Calculated properties

Compound, Space group, System, Method, Remark, Result, measured
InGaAl2Sb4, Pm, -, PBE+D4, -, formation energy -0.07 eV per atom, -
ScIn3Al2N6, P3m1, +3% uniaxial strain along [0001], DFT-PBEsol, -, mean transverse strain -0.809 %, -
HfPt2SSe5, -, "2D slab, +2% uniaxial strain along the shortest lattice vector", DFT-PBE, doubtful, ionization potential 5.58 eV, -
CdHg5S6, P1, -, DFT-PBEsol, -, formation energy -0.22 eV per atom, -
Nowotny–Juza lithium zinc nitride, -, -, MACE-MPA-0 (machine-learned potential), without LO-TO splitting, highest zone-center phonon frequency 473 cm⁻¹, -
BaS, P63/mmc, +2.4% uniaxial strain along [1-100], PBE+D3, -, "energy relative to the unstrained cell 2.899 meV/atom; uniaxial stress, positive in tension 1.286 GPa", -
Ga2TeSe, R3m, -, PET-OMAD-S+D3(BJ) (machine-learned potential), -, shear modulus (Hill average) 21.05 GPa; Young's modulus (Hill average) 52.98 GPa; elastic constant C11 85.96 GPa; elastic constant C12 25.56 GPa; elastic constant C13 17.64 GPa; elastic constant C33 49.39 GPa, -
vanadium dioxide(R), -, -, DFT-PBE, -, volume 10.0 Å³ per atom, volume = 9.77 Å³/atom (diffraction)
ZrTaGe2, "Pmm2, no. 25", -, DFT (r2SCAN), -, density of states within about 0.2 eV of the Fermi level 0.407 states/eV per atom, -
ordered GaTe0.25Se0.75, "P-3m1, no. 164", strained +2.25% in shear between [11-20] and [0001], r²SCAN+D3(BJ), -, mean distance to the nearest neighbour 2.469 Å; shortest distance from Ga to its first shell of neighbours 2.422 Å; longest distance from Ga to its first shell of neighbours 2.602 Å, -
WN (tungsten mononitride), "P6_3/mmc, no. 194", -, rSCAN, -, density of states within about 0.2 eV of the Fermi level 0.393 states/eV per atom; mean Fermi velocity 8.236 10⁵ m/s, -
gray antimony (Sb), -, uniaxial strain ∥ [0001]: -1.2%, DFT-PBE, -, "energy relative to the unstrained cell 0.626 meV/atom; uniaxial stress, positive in tension -0.391 GPa", -
HfVN2, "P4/mmm, no. 123", ferromagnetic configuration, DFT-PBEsol, doubtful, net magnetic moment 0.21 μB per atom, -
Y2Se2HI, "Pmm2, no. 25", (010) plane strained biaxially by +1.5%, DFT-PBEsol, -, calculated band gap 0.15 eV, -
Re2SSe2Te, "P3m1, no. 156", -, PBE+D3(BJ), -, density of states within about 0.2 eV of the Fermi level 0.751 states/eV per atom; shear modulus (Hill average) 26.86 GPa; Young's modulus (Hill average) 68.44 GPa; elastic constant C11 102.7 GPa; elastic constant C12 7.64 GPa; elastic constant C13 39.86 GPa, -
Sr2RuNbO6, "I4/m, no. 87", (001) plane strained biaxially by +0.75%, hybrid DFT (HSE06), -, net magnetic moment 0.10 μB per atom, -